Calculated properties

Ge7Sn [Amm2] was studied in DFT (PBEsol), where its formation energy per atom equals 0.03 eV per atom.

CO4Si [F-43m] was studied in PBE+U, where its mean atomic volume equals 13.8 Å³ per atom.

Within PET-OMat-S (machine-learned potential), C6Si5Sn [P3m1] is found to have a minimum optical phonon frequency ω_min at the Γ point (imaginary modes negative) of 93.24 1/cm.

Within GFN1-xTB (tight binding), ordered NiGe0.25Si0.75 [Pm] (remark: doubtful: it relaxed to a cell whose proportions differ from the given one's by over 8%) is found to have a mean atomic volume of 13.8 Å³ per atom.

BaCuTeF [P4/nmm] was studied in DFT (PBEsol), where its harmonic average of the effective mass of holes over crystal directions equals 0.474 m₀.

Within PET-OMat-S (machine-learned potential), N2VZr [R-3m] is found to have a GH of 124.3 GPa, an E_VRH of 315.0 GPa, a c11 of 359.2 GPa, a c12 of 141.2 GPa, a c13 of 159.3 GPa and a c33 of 393.7 GPa.

Within rVV10, AsGaP2Se6 [R3] is found to have a harmonic average of the effective mass of holes over crystal directions of 0.557 m₀, a GH of 6.87 GPa, an E_VRH of 18.81 GPa, a c11 of 49.32 GPa and a c12 of 34.29 GPa.

Measurements on LuPtSb (F-43m) find a = 6.457 Å (half-Heusler C1b). Within DFT (PBEsol), half-Heusler LuPtSb [F-43m] is found to have a ρ of 12.16 g/cc, a mean distance to the closest neighbouring atom of 2.794 Å, a cell length a of 6.452 Å and an average nearest-neighbor distance at the 4-coordinate Lu site of 2.794 Å.

When unstrained YCrO3 (perovskite, Pnma) is measured, the density is 5.746 g/cm³ (from unit-cell volume). Within DFT (PBE), YCrO3 (yttrium chromite) [R-3c] (-1% biaxial strain in the (0001) plane) is found to have a cell length a of 5.416 Å, a c lattice constant of 12.95 Å, a ρ of 5.723 g/cc, a mean distance to the closest neighbouring atom of 2.013 Å, a distance from yttrium to the closest atom in its first coordination shell of 2.209 Å and a longest Y bond length in the first coordination shell of 2.209 Å.

Within rSCAN, L11 CuNi is found to have a theoretical E_gap of 0.00 eV.

Within DFT (r2SCAN), MgO6V2Y [P21] is found to have a magnetic moment per atom of 0.30 μ_B/atom.

theta-TaN [P-6m2] was studied in DFT (PBEsol), where its total DOS at the Fermi energy equals 0.033 states/eV per atom.

antifluorite magnesium germanide was studied in DFT (PBE), where its mean atomic volume equals 22.2 Å³ per atom.

Within DFT (PBE), ordered Na0.5Li0.5Ta0.5Nb0.5O3 [R3] is found to have a cell length a of 5.324 Å, a c lattice constant of 15.29 Å, a ρ of 5.307 g/cc, a mean distance to the closest neighbouring atom of 1.976 Å, a distance from oxygen to the closest atom in its first coordination shell of 1.894 Å and a longest O bond length in the first coordination shell of 2.159 Å.

Heusler GeMnNi2 [Fm-3m] was studied in DFT (PBEsol), where its magnetic moment per atom equals 0.98 μ_B/atom.

As measured, ZrS2 (phase not stated) has a band gap of 1.68 eV (indirect). Within PBEsol+SOC, ZrS2 [P42/nmc] is found to have a theoretical E_gap of 0.66 eV.

Hf2Si4TaV [Pmmm] was studied in WC, where its DOS near EF (about ±0.2 eV) equals 0.539 states/eV per atom.

Within DFT (PBEsol), ordered Cd0.5Zn0.5Sc2O4 [F-43m] is found to have a GH of 64.23 GPa, an E_VRH of 169.5 GPa, a c11 of 218.9 GPa, a c12 of 125.4 GPa and a c44 of 79.44 GPa.

Within PET-OMAD-S (machine-learned potential), Mg2STe [P3m1] is found to have a c44 of 8.97 GPa, a Poisson's ratio (Voigt–Reuss–Hill average) of 0.379, a polycrystalline longitudinal elastic wave velocity vl of 4.271 km/s, a transverse acoustic velocity vT in polycrystalline form of 1.883 km/s and a θD from elastic constants of 209.7 K.

Ga3BP4 [R3m] was studied in MACE-MPA-0+D3(BJ) (machine-learned potential), where its minimum optical phonon frequency ω_min at the Γ point (imaginary modes negative) equals 64.52 1/cm.

Within DFT-LDA, a sheet of GaTe (gallium telluride) is found to have a theoretical E_gap of 1.34 eV.

ReS3SeW [Cm] was studied in PBE+D3(BJ), where its ρ equals 8.520 g/cc, its mean distance to the closest neighbouring atom equals 2.412 Å, its cell length a equals 24.53 Å, its b equals 3.157 Å, its c lattice constant equals 5.504 Å and its conventional unit cell angle β equals 94.27 deg.

CdInGaO4 [R3m] was studied in DFT (PBEsol), where its cell length a equals 3.378 Å, its c lattice constant equals 27.04 Å, its ρ equals 6.730 g/cc and its mean distance to the closest neighbouring atom equals 2.037 Å.

Measurements on NbSe2 (P63/mmc) find a = 3.44 Å (2H (C27)) and a density of 6.3 g/cm³ (2H). 2H-niobium diselenide was studied in r2SCAN+D3(BJ), where its cell length a equals 3.460 Å, its c lattice constant equals 12.55 Å, its ρ equals 6.401 g/cc, its mean distance to the closest neighbouring atom equals 2.596 Å, its distance from selenium to the closest atom in its first coordination shell equals 2.596 Å and its longest Se bond length in the first coordination shell equals 2.596 Å.